PBE0 predicts that Heusler Rh$_{2}$MnGe (No. 225) has a magnetization M of 1.3 Bohr magnetons per atom. Experiment gives Rh2MnGe (Fm-3m) a net moment of 1.16 μB/atom. r2SCAN+rVV10 gives tetragonal lead oxide PbO (No. 129) (remark: of the electrons alone, at long wavelengths) an index of refraction of 2.47 and a birefringence of 0.109. In experiments on it, the refractive index is 2.61 (litharge, average index, visible) and the size of the birefringence is 0.13 (litharge, at 671 nm, ordinary minus extraordinary index, Li light). MS2 gives orthorhombic thallium copper tin sulfide Tl$_{2}$Cu$_{2}$SnS$_{4}$ (No. 72) a unit-cell edge length a of 5.212 angstrom, a unit-cell parameter b of 11.441 angstrom and a lattice parameter c of 13.620 angstrom. When Tl2Cu2SnS4 (Ibam) is measured, a = 5.379, b = 11.268, c = 13.413 Å (175 K, diffraction, on the paper's own axes). r²SCAN gives L12 LiAl$_{3}$ a mean atomic volume of 16 A^3/atom. r²SCAN predicts that PtAs2 (Pa-3) has a longitudinal acoustic velocity (v$_{L}$) of 5.21 km/s, a transverse acoustic velocity of 3.08 km/s and a Debye temperature of 384 K. Experimentally, PtAs2 (Pa-3) has a Debye temperature of 325 K (approximate). r2SCAN+rVV10 predicts that α-AlO(OH) has a crystal cohesive energy of 5.49 eV atom⁻¹. optB86b-vdW predicts that K2SiO3 (P21/c) has a formation energy of -2.5 eV atom⁻¹. Experimentally, K2SiO3 (orthorhombic) has a formation enthalpy of -1589.9 kJ/mol (298 K). GGA-PBEsol gives monoclinic rubidium lead chloride RbPb$_{2}$Cl$_{5}$ (No. 14) a unit-cell edge length a of 8.920 angstrom, a unit-cell parameter b of 7.917 angstrom, a lattice parameter c of 12.490 angstrom and a lattice angle β of 90.13 degrees. vdW-DF-cx gives beta-Ga2O3 (C2/m) a stiffness matrix element C33 of 319 GPa, a stiffness matrix element C44 of 52.0 GPa and a stiffness matrix element C66 of 90.3 GPa. PBE+D3 gives sulvanite Cu$_{3}$NbS$_{4}$ a formation energy of -0.5 eV atom⁻¹. r2SCAN+rVV10 predicts that rock-salt NaCl has a crystal cohesive energy of 3.37 eV atom⁻¹. In the lab, it shows a cohesive energy of 153 kcal/mol. HSE gives Zr$_{2}$InC MAX phase (No. 194) a formation energy of -0.8 eV atom⁻¹. HSE06+D3 predicts that chalcopyrite ZnSnAs$_{2}$ (No. 122) has a static ε$_{r}$ of 14. Experimentally, it has a static permittivity of 15.6 (300 K). vdW-DF-cx gives calcite (CaCO$_{3}$) a unit-cell edge length a of 5.008 angstrom and a lattice parameter c of 16.889 angstrom. Experiment gives it a = 4.98, c = 17.02 Å (calcite). r2SCAN+D4 predicts that zinc-blende ZnSe (No. 216) has a formation energy of -0.8 eV atom⁻¹. Experimentally, it has a formation enthalpy of -163 kJ/mol (298 K). GGA-PBE gives monoclinic BaCuB$_{2}$O$_{5}$ (No. 5) an ion-clamped dielectric constant of 3.96.